Compound & Space group & Case & measured & Method & Remark & Result \\
\hline
Hf2AlC & C2/m & - & - & HSE06 & - & near-Fermi-level density of states (DOS, window half-width ≈ 0.4 eV) 0.231 states/eV per atom; ω_max(Γ) of the simulation cell 644.3 cm-1 \\
wurtzite CdTe & P63mc & +4.5% shear strain between [11-20] and [1-100] & - & PET-OMat-S (machine-learned potential) & - & lowest optical phonon frequency at Γ (imaginary shown as negative) 27.28 cm-1 \\
Mg3Sc4Ir & P4/mmm & - & - & vdW-DF-cx & - & near-Fermi-level density of states (DOS, window half-width ≈ 0.2 eV) 0.926 states/eV per atom \\
CaGeO3 (calcium metagermanate) & R-3 & - & - & PBE0 & - & calculated minimum direct band gap 6.958 eV \\
TaTiSi2 & Pmn2_1 & - & - & rMS-RPBEl & - & near-Fermi-level density of states (DOS, window half-width ≈ 0.2 eV) 0.490 states/eV per atom \\
ScAu4 & I4/m & +0.8% uniaxial strain along [110] & - & PBEsol & - & near-Fermi-level density of states (DOS, window half-width ≈ 0.2 eV) 0.274 states/eV per atom; strain energy 0.390 meV per atom; σ (uniaxial, tension positive) 0.938 GPa \\
body-centered cubic potassium & - & -1% (001) biaxial strain & unstrained K (Im-3m): plasma energy = 3.94 eV (from optical plasma edge, core polarisation neglected), plasma energy = 3.84 eV (300 K, extrapolated from infrared, Drude fit from infrared), plasma energy = 3.9 eV & r2SCAN & - & near-Fermi-level density of states (DOS, window half-width ≈ 0.2 eV) 0.707 states/eV per atom; mean Fermi speed 8.889 10⁵ m/s; intraband plasma frequency ωp (isotropic average) 4.248 eV; in-plane Drude plasma frequency 4.250 eV; Drude plasma energy ħω_p along the c axis 4.245 eV; direction-averaged ρλ 22.86 10⁻¹⁶ Ω m² \\
ZrS2 & R-3m & - & ZrS2 (P-3m1): band gap = 1.68 eV (n-type) & MS0 & - & calculated band gap 1.32 eV \\
Nb2PtAl3 & Cmmm & +2% (001) biaxial strain & - & HISS & - & calculated band gap 0.00 eV \\
RbKBaSrCl6 & R3 & - & - & LDA & - & cell volume per atom 31.2 Å^3/atom \\
HfSe & P6_3/mmc & - & - & PBEsol & - & near-Fermi-level density of states (DOS, window half-width ≈ 0.2 eV) 0.281 states/eV per atom; mean Fermi speed 5.301 10⁵ m/s \\
Hf2TiPt9 & P-3m1 & - & - & r²SCAN+rVV10 & - & near-Fermi-level density of states (DOS, window half-width ≈ 0.4 eV) 0.414 states/eV per atom \\
InGa2AlN2Sb2 & Pm & - & - & PBEsol & without LO-TO splitting & highest phonon wavenumber at q = 0 (without LO–TO splitting) 796 cm-1 \\
BN (boron nitride) & P-6m2 & - & optical gap = 6.04 eV (deep-UV cryogenic micro-photoluminescence of the exciton) & GW (G0W0@PBE) & - & calculated band gap 5.79 eV \\
V2CP2 & C2/m & - & - & HSE06+D3(BJ) & - & cell volume per atom 10.7 Å^3/atom \\
Co4Ge & I4/m & - & - & r2SCAN & - & net magnetic moment μ 1.33 μB/atom \\
LiMgTeI & P3m1 & - & - & TPSS & - & calculated minimum direct band gap 2.978 eV \\
InVO4 & Cmcm & - & volume = 13.53 Å³/atom (diffraction) & PET-OMat-S (machine-learned potential) & - & cell volume per atom 14.4 Å^3/atom \\
Ba3Ca3BiSb2H3 & R32 & - & - & PBEsol & - & reciprocal of the direction-averaged inverse hole effective mass 0.751 m0; Hill-averaged shear modulus GH 16.96 GPa; E_VRH 43.80 GPa; ω_max(Γ) of the simulation cell 851.6 cm-1; formation energy referenced to the P-6m2 phases of BaCaBiH and BaCaSbH 0.523 meV per atom; Hill-averaged Poisson ratio 0.292 \\
Ti4SiO & P2/m & - & - & rev-vdW-DF2 & - & cell volume per atom 14.1 Å^3/atom \\
CrCdGaF6 & P312 & - & - & DD-RSH-CAM & - & net magnetic moment μ 0.33 μB/atom \\
Hg2SnPbAs4 & I-42m & - & - & PBEsol & - & lowest optical phonon frequency at Γ (imaginary shown as negative) 15.90 cm-1 \\
Ta2VCo2Mo & C2/m & - & - & r2SCAN & without LO-TO splitting & highest phonon wavenumber at q = 0 (without LO–TO splitting) 342 cm-1 \\
KGaGeSeS3 & P1 & - & - & HSE06 & - & cell volume per atom 27.4 Å^3/atom \\
TaIrSi & F-43m & - & - & PET-OMAD-S (machine-learned potential) & - & enthalpy of formation -0.68 eV/atom \\
AlInB2PAs3 & Cm & - & - & mBJ & - & electron effective mass 0.30 m0 \\
SO3 (sulfur trioxide) & P2_1/c & - & a = 6.2, b = 4.06, c = 9.31 Å (X-ray diffraction, on the paper's own axes) & r²SCAN+D3(BJ) & doubtful & lattice constant a 6.101 Å; lattice constant c 8.943 Å \\
1T-vanadium disulfide & - & shear strain of +3.38% between the [11-20] and [0001] directions & - & HSE12 & - & maximum spin magnetic moment on a single atom 1.185 μ_B \\
SrCaIr4Ge4 & Cmmm & +1.5% biaxial strain in the (001) plane & - & HISS & - & cell volume per atom 18.6 Å^3/atom \\
Ag3Ga & Pm-3m & +1.6% biaxial strain in the (111) plane & - & HSE06 & - & lowest optical phonon frequency at Γ (imaginary shown as negative) 76.77 cm-1 \\
Zn2GaAl3O8 & R-3m & - & - & PET-MAD-S 1.6 (machine-learned potential) & - & cell volume per atom 9.6 Å^3/atom \\
Ag2ZnGeTe4 & I-4 & shear strain of +3.6% between the [100] and [001] directions & - & PBEsol & - & strain energy 2.795 meV per atom; shear stress σs 0.843 GPa \\